crystal & symmetry & case & measured & functional & remark & result \\
\hline
scheelite-type RbTcO4 & I41/a & - & - & RPBE & doubtful: it includes the strain energy of another functional's geometry & formation enthalpy -1.67 eV atom⁻¹ \\
CuIn & Pm-3m, #221 & - & - & GGA-PBEsol & doubtful & mean Fermi speed 11.60 10⁵ m/s \\
GaAlAsP & Pmm2, #25 & under an applied pressure of 4.5 GPa & - & GGA-PBEsol & without LO-TO splitting & highest-frequency Γ mode without LO–TO splitting 454 cm⁻¹ \\
39R-SiC & - & (0001) in-plane biaxial strain of +3% & - & PET-OMAD-S (machine-learned potential) & - & total energy per atom referenced to zero strain 31.05 meV per atom; mean biaxial stress (tension positive) 15.14 GPa \\
SbNb2AsO10 & Pm & +3.6% biaxial strain in the (001) plane, other dimensions held & - & GGA-PBE & - & total energy per atom referenced to zero strain 33.40 meV per atom; mean biaxial stress (tension positive) 10.67 GPa \\
trigonal Cd₃SSeTe & P3m1 & - & - & MACE-MPA-0 (machine-learned potential) & - & incompressibility 39 GPa \\
ordered Hf$_{0.5}$Ti$_{0.5}$O$_{2}$ & Pmn2$_{1}$, #31 & under an applied pressure of 10 GPa & - & GGA-PBE & - & hole conductivity effective mass (directional harmonic mean) 1.965 m_e \\
Fe3N & P6322 & - & a = 4.698, c = 4.379 Å (siderazot) & GGA-PBEsol & - & mean nearest-neighbour (NN) spacing 1.877 angstrom; cell length a 4.577 angstrom; c-axis length 4.263 angstrom; mean distance between the iron site and the 2 closest atoms 1.877 angstrom \\
SnSi5C6 & P3m1 & +0.8% uniaxial strain along [0001] & - & r²SCAN & - & calculated minimum direct band gap 2.722 eV \\
Sr₂RuSnO₆ & I4/m & +0.5% biaxial strain in the (100) plane & - & MACE-MPA-0 (machine-learned potential) & not the ground state & average volume per atom 13.3 Å³/atom \\
AuBr & - & isolated sheet, isotropic in-plane strain of +1% & - & GGA-PBE & - & total energy per atom referenced to zero strain 0.241 meV per atom; mean normal membrane stress (tension positive) 0.105 N/m \\
zinc-blende BP & F-43m & -4.5% biaxial strain in the (111) plane & unstrained BP (F-43m): volume = 11.68 Å³/atom (diffraction) & GFN1-xTB (tight binding) & - & average volume per atom 11.1 Å³/atom \\